Computed values

Compound & Symmetry & System & measured & Method & Remark & Result \\
\hline
Sr2ZrO4 & Pbam & - & - & HSE06 & - & calculated min. direct gap 5.152 eV \\
monoclinic TaO2 & No. 14 & (010)-oriented surface, 9.6 Å thick film & - & r2SCAN+D3(BJ)-ATM & - & electron affinity χ 3.87 eV \\
tetragonal Ti2TaBi & No. 123 & - & - & GGA-PBEsol & - & heat of formation -0.14 eV/atom \\
tetragonal Mg5Ni & No. 123 & (101)-oriented surface, 9.0 Å thick film & - & LDA & doubtful: it includes the strain energy of another functional's geometry & γ_surf 0.91 J/m² \\
trigonal ordered YPt2In0.5Ga0.5 & No. 164 & (10-10)-oriented surface, 11.5 Å thick film & - & r²SCAN & - & γ_surf 1.71 J/m² \\
CuAlSeTe & Cc & S substituting for Te, 1 in 10 & - & DD-RSH-CAM+SOC & - & calculated largest gap near E_F 2.462 eV; calculated HOMO-LUMO gap 2.462 eV \\
tetragonal PbTiO3 & P4mm & Si substituting for O (1-fold site), 1 in 18 & - & r²SCAN & - & net spin magnetization integrated over the cell 2 μB; maximum local spin moment 0.533 μB \\
V7Ge & I4/mmm & (100) surface, 8.4 Å film & - & vdW-DF2 & - & electron work function 4.75 eV \\
monoclinic In3Al2N3As2 & No. 8 & neutral interstitial Li (Li_i), 30 atoms per supercell & - & GGA-PBEsol & - & near-Fermi-level density of states (DOS, window half-width ≈ 0.4 eV) 0.122 states/eV per atom \\
triclinic ordered Cd0.2Hg0.8Se0.6S0.4 & No. 1 & - & - & BEEF-vdW & - & calculated energy band gap 0.00 eV \\
Ca2V2O7 & C2/m & (110) surface, 5.6 Å film & bulk Ca2V2O7 (P-1): band gap 2.67 eV (powder, UV-visible absorption edge) & GGA-PBEsol & - & calculated energy band gap 3.16 eV \\
C14 HfFe2 & P63/mmc & Ti substituting for Hf, 1 in 12 & - & GGA-PBEsol & doubtful & cell parameter a 4.847 Å; c 7.904 Å; avg. dopant–NN distance (16 neighbors) 2.850 Å; volume change per atom -0.795 % \\
NbW3Mo2 & Imma & (110) surface, 8.1 Å film & - & MS0 & - & electron work function 3.99 eV \\
rhombohedral TiTaV2O6 & No. 146 & neutral Ti antisite on the vanadium site (Ti_V) (site 2 of 2), 40 atoms per supercell & - & r²SCAN & doubtful & average outward relaxation of the first-neighbor shell around the defect -0.033 Å; maximum change in position of a host atom 0.051 Å \\
monoclinic Sr2AgPdNi4Au4 & No. 5 & - & - & WC & doubtful: the average over energy may be far from the value at the Fermi level itself, and can even change the other way & near-Fermi-level density of states (DOS, window half-width ≈ 0.4 eV) 1.059 states/eV per atom \\
rhombohedral Y2Rh3Au & No. 166 & - & - & optB86b-vdW & - & near-Fermi-level density of states (DOS, window half-width ≈ 0.4 eV) 0.803 states/eV per atom \\
triclinic Mg2CdZn3Te6 & No. 1 & Mg-site Au (AuMg) (site 2 of 2), 1/4 substitution & - & r²SCAN & - & cell parameter a 4.368 Å; b-axis length 7.314 Å; c 11.85 Å; avg. dopant–NN distance (4 neighbors) 2.739 Å; volume change per atom -1.112 % \\
trigonal Sc2Zr3N4 & No. 164 & (10-10)-oriented surface, 8.3 Å thick film & - & r²SCAN & - & calculated energy band gap 0.00 eV \\
monoclinic Hf2ZrSe4Te2 & No. 8 & 2D sheet, 1 layer thick & - & r2SCAN+D3(BJ) & - & cleavage energy E_cl 0.33 J/m² \\
monoclinic Hf2ZrNbS8 & No. 6 & - & - & rVV10 & - & bulk modulus B_0 41 GPa \\
rhombohedral RhCu5 & No. 155 & (10-10)-oriented surface, 6.4 Å thick film & - & r²SCAN & - & electron work function 4.53 eV \\
triclinic Pd3As & No. 1 & - & - & r²SCAN & - & near-Fermi-level density of states (DOS, window half-width ≈ 0.4 eV) 0.410 states/eV per atom \\
tetragonal La2Ni3ZnSi4 & No. 115 & - & - & r²SCAN & - & near-Fermi-level density of states (DOS, window half-width ≈ 0.4 eV) 0.407 states/eV per atom \\
Y8BiTe4Se3 & R-3m & - & - & r²SCAN & - & cell parameter a 8.517 Å; c 21.12 Å \\
rhombohedral NdOF & R-3m & (0001) surface, 13.0 Å film & - & HISS & doubtful & calculated energy band gap 6.09 eV \\
tetragonal ZrNb2N & No. 129 & - & - & WC & - & near-Fermi-level density of states (DOS, window half-width ≈ 0.2 eV) 0.740 states/eV per atom \\
monoclinic Pb5CdSe6 & No. 12 & (010)-oriented surface, 19.1 Å thick film & - & r²SCAN & - & mean nearest-neighbor separation 2.911 Å; slab thickness between the outermost nuclei 16.99 Å; smallest interatomic separation 2.735 Å \\
SrPdAgAs2 & P4/nmm & (100) surface, 4.4 Å film & - & GGA-PBEsol & - & near-Fermi-level density of states (DOS, window half-width ≈ 0.2 eV) 0.462 states/eV per atom \\
chalcopyrite ZnGeAs2 & - & Zn-site Ta (TaZn), 1/8 substitution & - & GGA-PBEsol & doubtful: the moment doesn't fit the electron count, so bands are partly filled on this k-mesh & net spin magnetization integrated over the cell 1.305 μB; maximum local spin moment 0.580 μB \\
Sn3GeSSe7 & Cm & Sb substituting for Se (site 6 of 7), 1 in 21 & - & r2SCAN+D3(BJ)-ATM & - & substitution energy E_sub 1.90 eV \\
trigonal MgIn6Sn2 & No. 164 & (11-20)-oriented surface, 7.8 Å thick film & - & HSE06 & - & calculated energy band gap 0.00 eV \\
CaNiAgGe & P4/nmm & - & - & PET-OMat-S (machine-learned potential) & - & heat of formation -0.37 eV/atom \\